Formula & Space group & System & Method & Remark & Result & expt. \\
\hline
ScFe4Au & F-43m & - & r2SCAN+rVV10 & - & density of states N(E) averaged over approximately EF ± 0.2 eV 0.669 states/eV per atom; near-EF spin polarization -68.01 %; highest spin magnetic moment among all atomic sites 2.671 Bohr magnetons & - \\
BaPtSnSi2 & I4mm & - & mBEEF & - & calculated band-gap energy 0.00 eV & - \\
In2Ga3Sb5 & I-4m2 & - & optB88-vdW & doubtful: it includes the strain energy of another functional's geometry & E_f -0.10 eV/atom & - \\
BaHgF4 & P4/mmm & - & r2SCAN & - & lowest photon energy hν with α ≥ 10 μm⁻¹ 4.318 eV; power reflection coefficient at 589 nm 6.709 %; refractive index at 589 nm 1.699; extinction coefficient κ (λ = 589 nm) 0.000; refractive index at 193 nm 1.739 & - \\
Mg4LaAg & P4/mmm & - & AM05 & without LO-TO splitting & highest Γ-point phonon frequency 249 1/cm & - \\
Ti3Mo2Pd & P4/mmm & - & revTPSS & doubtful: it includes the strain energy of another functional's geometry & E_f -0.29 eV/atom & - \\
hafnium zirconate (HfZrO4) & I-4m2 & +1.5% equibiaxial strain in (001), other strain components zero & r2SCAN & - & avg. NN distance rNN 2.091 angstrom; shortest O–X distance (X in the first shell) 2.085 angstrom; maximum first-shell bond length around oxygen 2.165 angstrom & - \\
Ba2FeCd & R3m & - & LDA & - & net magnetization 0.00 μ_B/atom & - \\
Ca3NF3 & Pm-3m & - & PBEsol & without LO-TO splitting & highest Γ-point phonon frequency 367 1/cm & - \\
B2PAs & P-4m2 & at 12 gigapascals & r2SCAN & without LO-TO splitting & highest Γ-point phonon frequency 823 1/cm & - \\
Ta4Mo & R-3m & [11-20] axis strained uniaxially by +2.25% & PBEsol & without LO-TO splitting & highest Γ-point phonon frequency 207 1/cm & - \\
Mg3PdGa2Al3 & P-62m & - & vdW-DF3-opt1 & - & density of states N(E) averaged over approximately EF ± 0.2 eV 0.342 states/eV per atom & - \\
PbZn3Te4 & P-43m & - & MACE-MPA-0 (machine-learned potential) & - & wavenumber of the lowest-lying optical phonon at the Brillouin zone centre (negative if imaginary) 14.66 1/cm & - \\
SrPtZn2 & R-3m & - & PET-OMat-S (machine-learned potential) & - & wavenumber of the lowest-lying optical phonon at the Brillouin zone centre (negative if imaginary) 47.26 1/cm & - \\
Ca3Al2Te6 & R3 & -1% biaxial strain in the (0001) plane & PET-OMAD-S (machine-learned potential) & - & V/N 36.1 Å3/atom & - \\
cadmium carbodiimide (CdCN2) & R-3m & - & r2SCAN+D3(BJ)-ATM & - & V/N 13.1 Å3/atom & volume = 13.10 Å³/atom (diffraction) \\